Calculated properties

We ran r²SCAN on Y6Cu2ZnAg3 [I4mm] and found that its bulk modulus is 71 GPa.

When intermetallic HfPd$_2$Al [P6$_3$/mmc, no. 194] is calculated with PET-OMAD-S (machine-learned potential), the bulk modulus is 152 GPa.

We ran PET-OMat-S (machine-learned potential) on Ti4Ir3 [R-3] and found that its bulk modulus is 193 GPa.

When MgZnSeTe [R3m] is calculated with PET-MAD-S 1.6 (machine-learned potential), the bulk modulus is 43 GPa.

When intermetallic W$_3$Ir [Pm$\bar{3}$n, no. 223] is calculated with r²SCAN, the bulk modulus is 337 GPa.

We ran r²SCAN on intermetallic Mg$_5$MnPt$_6$ [Immm, no. 71] (remark: not the ground state) and found that its bulk modulus is 143 GPa.

We ran PET-OMAD-S (machine-learned potential) on In$_7$P$_2$AsSb$_4$ [R3m, no. 160] and found that its bulk modulus is 47 GPa.

When the magnesium titanium oxide MgTiO$_3$ [Cmcm, no. 63] (at the lattice parameters of MgSiO$_3$) is calculated with SevenNet-0 (machine-learned potential), the bulk modulus is 285 GPa. Measurements on MgTiO3 (R-3) find a bulk modulus of 161 GPa (single crystal, high-pressure single-crystal X-ray diffraction).

We ran SevenNet-l3i5 (machine-learned potential) on the barium lead iridium germanide BaPbIrGe$_2$ [I4mm, no. 107] and found that its bulk modulus is 70 GPa.

We ran PET-MAD-S 1.6 (machine-learned potential) on Sn$_2$Ge$_{11}$Si [R3m, no. 160] and found that its bulk modulus is 57 GPa.

We ran r²SCAN on intermetallic Ir$_3$Pt$_4$Cu [P4/mmm, no. 123] (at the lattice parameters of Co$_3$Pt$_4$Cu) and found that its bulk modulus is 424 GPa.

We ran r²SCAN on TaW5 [C2/m] and found that its bulk modulus is 300 GPa.

We ran PET-OMat-S (machine-learned potential) on intermetallic CoAu$_7$ [I4/mmm, no. 139] (remark: not the ground state) and found that its bulk modulus is 134 GPa.

We ran MACE-MPA-0 (machine-learned potential) on the hafnium vanadium nitride Hf$_3$V$_4$N$_7$ [C2/m, no. 12] and found that its bulk modulus is 214 GPa.

We ran r²SCAN on Mg3PtPd8 [R-3m] and found that its bulk modulus is 140 GPa.

When MgCdTe2 [Amm2] is calculated with GGA-PBEsol, the bulk modulus is 21 GPa.